Simulation summary

As measured, Ta (Im-3m) at ambient pressure has a volume of 18.01 Å³/atom (diffraction). MACE-MPA-0 (machine-learned potential) predicts that alpha-Ta (at 1.5 GPa) has a volume per atom of 18.1 Å³ per atom.

PET-OMat-S (machine-learned potential) gives Hf$_{3}$SiN$_{4}$ (space group Pm$\bar{3}$m, cubic) a volume per atom of 11.5 Å³ per atom.